DFT results

crystal	space group	system	functional	remark	result	lab value
TaSn₂VTe₂Se₆	Pm	-	HSE06+D3(BJ)	-	calculated band gap 0.0 eV	-
CsAu2As	Cmcm	-	N12	-	mean electron effective mass 0.26 m_e	-
AuBaSbSe₃	P2₁/m	(010) facet, slab thickness = 6.1 Å	DFT-HSE06	-	calculated band gap 1.6 eV	-
Co₂NbMg	Fm-3m	(110) facet, slab thickness = 10.6 Å	HISS	-	net magnetic moment 0.5 μB/atom	-
FeCrCoO₄	Imma	-	DFT-PBEsol	not the ground state	density of states within about 0.4 eV of the Fermi level 0.614 states/eV per atom; spin polarisation near the Fermi level -41.01 %; largest spin moment on one atom 3.309 μB	-
La₃Ba	P4/mmm	(110) facet, slab thickness = 5.2 Å	PET-OMAD-S (machine-learned potential)	-	surface energy 0.4 J/m2	-
Mn2VS4	C2/m	(001) surface, 10.4 Å film	DFT-HSE06	-	density of states within about 0.2 eV of the Fermi level 0.207 states/eV per atom; spin polarisation near the Fermi level 99.82 %; largest spin moment on one atom 3.866 μB	-
FeNb₈S₉	P1	middle pair	DFT-PBEsol	doubtful: the cells may be in different spin or electronic states, so their differences needn't come from the stated change	interaction energy of the pair (negative for attraction) 0.175 eV	-
Ni₃B	I-42m	-	DFT-PBEsol	-	volume 9 Å³/atom	Ni3B (Pnma): volume 9.48 Å³/atom (293 K, diffraction)
Zn₄HgTe₅	I-4m2	(100) facet, slab thickness = 8.7 Å	WC	doubtful: it includes the strain energy of another functional's geometry	surface energy 0.3 J/m2	-
Al₅NiRu₄	P4/mmm	iron atom occupying a nickel lattice site, sublattice concentration 1/4	PET-OMat-S (machine-learned potential)	-	substitution energy 0.8 eV	-
ScGe₂TaO₈	I-4m2	-	SevenNet-0+D3(BJ) (machine-learned potential)	-	volume 11 Å³/atom	-
Pt5Se9Te	P3m1	neutral Se vacancy (site 6 of 9), 60-atom cell, from the pure elements	PET-MAD-S 1.6 (machine-learned potential)	doubtful: it includes the strain energy of another functional's geometry	formation energy 2.2 eV	-
RuTaPb₂O₆	R-3	-	DFT-PBEsol	-	volume 13 Å³/atom	-
In2Se	C2/m	Tl substituting for In (next to 4 In and 2 Se), 1 in 16	DFT-PBEsol	-	lattice constant a 11.91 Å; lattice constant b 4.355 Å; lattice constant c 7.958 Å; mean distance from the doped site to its 6 nearest neighbours 3.186 Å; change in volume per atom 0.420 %	-
AlLaLi₂O₄	I-42m	zinc atom occupying a lithium lattice site, sublattice concentration 1/8	DFT-HSE06	doubtful: the cells may be in different spin or electronic states, so their differences needn't come from the stated change	calculated widest gap near the Fermi level 5.036 eV	-